DFT results

Nb3V3Ir2 intermetallic (R32) by GGA-PBEsol → formation enthalpy -0.42 eV/atom
Ba3OSe2 (P-3m1), on the lattice of Ba3OS2 by OFR2 → theoretical E_gap 1.80 eV
BaMgCu2P2 (P-3m1) by r2SCAN meta-GGA → a-axis lattice constant 4.065 angstrom, lattice parameter c 7.851 angstrom, ρ 5.182 g/cc, mean nearest-neighbor separation 2.573 angstrom, shortest Cu nearest-neighbour distance 2.362 angstrom, maximum first-shell Cu–neighbour separation r_max 2.362 angstrom
Pb7Sn3 intermetallic (C2/m), -1% biaxial strain in the (001) plane by r2SCAN meta-GGA → N(E) within ~0.2 eV of EF 0.491 states/eV per atom, strain energy 1.118 meV/atom, mean in-plane stress σ∥ (positive = tensile) -0.577 GPa
Cu2CdGeS2Se2 (Fmm2) by GGA-PBEsol (remark: without LO-TO splitting) → highest Γ-point phonon frequency 333 cm-1
LiMg2AlO4 (lithium magnesium aluminum oxide) (I-42m) by MACE-MPA-0 (machine-learned potential) (remark: without LO-TO splitting) → highest Γ-point phonon frequency 661 cm-1
delafossite silver aluminium oxide (R-3m), at 6 GPa by HSE12 → theoretical E_gap 3.42 eV; vs experimental value: AgAlO2 (3-layer polytype, R-3m) at ambient pressure: band gap 3.2 eV (powder, diffuse reflectance)
AuGaI4 (gold gallium iodide) (I-4), on the lattice of AgGaI4 by M06-SX → theoretical E_gap 3.17 eV
BeCd2HgTe4 (beryllium cadmium mercury telluride) (I-42m) by GGA-PBEsol → single-crystal elastic constant C33 61.56 GPa, single-crystal elastic constant C44 24.37 GPa, frequency of the highest optical mode at Γ in the computed cell 433.3 cm-1, mixing enthalpy with respect to I-42m BeCd3Te4 and I-42m BeHg3Te4 0.553 meV/atom, ν (Hill average) 0.323, longitudinal sound speed in the polycrystalline material 3.304 km/s
NiAu3 intermetallic (P4/mmm), -4.5% biaxial strain in the (001) plane by r2SCAN meta-GGA → N(E) within ~0.2 eV of EF 0.598 states/eV per atom, average Fermi velocity 5.357 10⁵ m/s, mean in-plane stress σ∥ (positive = tensile) -3.515 GPa
L12 TaRh3 by r2SCAN meta-GGA → volume 14.4 Å³ per atom; vs experimental value: volume 14.38 Å³/atom (diffraction)
L12 PtPd3 (Pm-3m) by PBEsol+DMFT → theoretical E_gap 0.00 eV
WCo3Al2 (P4/mmm), +0.75% biaxial strain in the (001) plane by EAM (force field) (remark: doubtful: it relaxed to a cell whose proportions differ from the given one's by over 8%) → volume 13.9 Å³ per atom
TaSb2 (tantalum diantimonide) (P4/nmm) by GGA-PBEsol → N(E) within ~0.2 eV of EF 0.566 states/eV per atom, direction-averaged Drude plasma frequency 3.708 eV, ωp (basal plane) 4.141 eV, unscreened plasma frequency along c 2.636 eV, bulk resistivity × MFP, directional mean 17.63 10⁻¹⁶ Ω m², ρλ perpendicular to the c-axis 15.00 10⁻¹⁶ Ω m²
Bi4P2S3 (P-3m1) by TM → conduction-band effective mass 0.15 m0
wurtzite ZnS (P63mc), +2% biaxial strain in the (10-10) plane by r2SCAN meta-GGA → lattice parameter c 6.370 angstrom, ρ 4.037 g/cc, mean nearest-neighbor separation 2.342 angstrom, shortest Zn nearest-neighbour distance 2.342 angstrom, maximum first-shell Zn–neighbour separation r_max 2.367 angstrom, out-of-plane strain ε⊥ for the (10-10) orientation -1.566 %; vs experimental value: unstrained ZnS (wurtzite 2H, P63mc): density 4.09 g/cm³ (X-ray density); unstrained ZnS (wurtzite, P63mc): a = 3.814, c = 6.258 Å (metastable phase, stable above 1020 C)